DFT results

ullmannite NiSbS(001), t_film = 5.9 Å | DFT (r2SCAN) | theoretical band gap 0.00 eV; vs measured: bulk NiSbS (P213): band gap = 0 eV (metallic, no gap)
MgLaYAg (P4mm), (110) surface, 10.6 Å film | DFT (r2SCAN) | theoretical band gap 0.00 eV
Cs₂AgVS₄ (Fddd) | HISS | theoretical band gap 2.81 eV
NbW₅Mo₄ (P4/mmm) | EV93 | theoretical band gap 0.00 eV
TiTa₆Nb₂ (P3̄m1) | mBEEF | theoretical band gap 0.00 eV
BaAs₂P (C2/m) | SOGGA11 | theoretical band gap 0.21 eV
Ti₃CuZn₂ (P4/mmm) | N12 | theoretical band gap 0.00 eV
WRhPtNi (I4̄m2) | DFT (r2SCAN) | theoretical band gap 0.00 eV
RuIr(112̄0) (P6̄m2), t_film = 4.1 Å | DFT (PBEsol) | theoretical band gap 0.00 eV
ScZrPtPd (F4̄3m) | WC | theoretical band gap 0.00 eV
Sc₂CuSe(110) (Cmcm), t_film = 10.8 Å | HISS | theoretical band gap 0.00 eV
AuCuSn2 (R-3) | hybrid DFT (HSE06) | theoretical band gap 0.00 eV
La2Y3 (R-3m), (11-20) surface, 3.6 Å film | DFT (r2SCAN) | theoretical band gap 0.00 eV
HoCo₂Si₂ (I4/mmm) | hybrid DFT (HSE06) | theoretical band gap 0.00 eV
FePt₃Ga(100) (C2/c), t_film = 8.7 Å | HISS | theoretical band gap 0.00 eV
Ga2AlNAs2 (Cm) | vdW-DF | theoretical band gap 0.00 eV